Calculated properties

Calculations on H6 Rb1 Ru1 Y1 [#216] (on the lattice of KYRuH6) with N12 (remark: without LO-TO splitting) yield a highest Γ-point phonon frequency of 1797 cm⁻¹.
Calculations on CdS [P63mc] (at 3 GPa) with r2SCAN (remark: without LO-TO splitting) yield a highest Γ-point phonon frequency of 315 cm⁻¹. In experiments on CdS (F-43m), the highest zone-centre phonon is 246 cm⁻¹ (film, 4.1 nm, 100 K, in situ resonant Raman).
With LDA, we obtain for NbW3 [Immm] (remark: without LO-TO splitting) a highest Γ-point phonon frequency of 264 cm⁻¹.
With PBEsol, we obtain for Pt2 Sr1 Zr1 [#123] (remark: without LO-TO splitting) a highest Γ-point phonon frequency of 193 cm⁻¹.
With PET-OMat-S (machine-learned potential), we obtain for Ag3 K1 Se4 Zr1 [#215] (remark: without LO-TO splitting) a highest Γ-point phonon frequency of 273 cm⁻¹.
With r2SCAN, we obtain for HfTiO4 [I41md] (+1.2% uniaxial strain along [001]) (remark: without LO-TO splitting) a highest Γ-point phonon frequency of 812 cm⁻¹.
Calculations on Mo2 Ni1 Pt3 [#187] with HSEsol (remark: doubtful: the cells may be in different spin or electronic states, so their differences needn't come from the stated change; without LO-TO splitting) yield a highest Γ-point phonon frequency of 251 cm⁻¹.
With PET-OMAD-S (machine-learned potential), we obtain for Ag1 Al4 [#166] (+1% uniaxial strain along [11-20]) (remark: without LO-TO splitting) a highest Γ-point phonon frequency of 323 cm⁻¹.
With SevenNet-0 (machine-learned potential), we obtain for ordered HfSi0.75Ge0.25 [#6] (on the lattice of Pt4Si3Ge) (remark: without LO-TO splitting) a highest Γ-point phonon frequency of 463 cm⁻¹.
Calculations on Nb5Cr [Cmmm] with PET-OMat-S (machine-learned potential) (remark: without LO-TO splitting) yield a highest Γ-point phonon frequency of 244 cm⁻¹.
With r2SCAN, we obtain for GdCuMnGe2 [I-4m2] (remark: without LO-TO splitting) a highest Γ-point phonon frequency of 259 cm⁻¹.
Calculations on C1 Hf2 Mg1 [#194] with PBEsol (remark: without LO-TO splitting) yield a highest Γ-point phonon frequency of 607 cm⁻¹.
Calculations on ordered Ga0.8Al0.2Sb [#44] with r2SCAN (remark: without LO-TO splitting) yield a highest Γ-point phonon frequency of 318 cm⁻¹.
Calculations on In1 Pd5 [#189] with PBEsol (remark: without LO-TO splitting) yield a highest Γ-point phonon frequency of 214 cm⁻¹.
Calculations on Ni5 Pt1 [#187] (-1.5% biaxial strain in the (0001) plane) with r2SCAN (remark: doubtful: the run may have ended in a false, metastable or unconverged electronic or spin state; without LO-TO splitting) yield a highest Γ-point phonon frequency of 267 cm⁻¹.
Calculations on CaZnRuSi2 [I-4m2] with PBEsol (remark: without LO-TO splitting) yield a highest Γ-point phonon frequency of 399 cm⁻¹.
With PBEsol, we obtain for Cu1 Ni1 Te1 [#216] (remark: without LO-TO splitting) a highest Γ-point phonon frequency of 225 cm⁻¹.
Calculations on W4Ru [I4/mmm] with PBEsol (remark: without LO-TO splitting) yield a highest Γ-point phonon frequency of 185 cm⁻¹.
With HSE06, we obtain for cubic perovskite BaSiO3 [Pm-3m] (remark: without LO-TO splitting) a highest Γ-point phonon frequency of 543 cm⁻¹.
With PET-OMat-S (machine-learned potential), we obtain for Mo2 V3 [#166] (at 6 GPa) (remark: without LO-TO splitting) a highest Γ-point phonon frequency of 276 cm⁻¹.
With r2SCAN, we obtain for Cd1 K2 S4 Sn1 [#82] (at 0.5 GPa) (remark: without LO-TO splitting) a highest Γ-point phonon frequency of 357 cm⁻¹.
With r2SCAN, we obtain for Y4GaN5 [Immm] (remark: without LO-TO splitting) a highest Γ-point phonon frequency of 620 cm⁻¹.
With r2SCAN, we obtain for Al3 As1 Sb2 [#119] (remark: without LO-TO splitting) a highest Γ-point phonon frequency of 357 cm⁻¹.
With SevenNet-l3i5 (machine-learned potential), we obtain for Pt2Cd2SSe3 [R3m] (remark: without LO-TO splitting) a highest Γ-point phonon frequency of 208 cm⁻¹.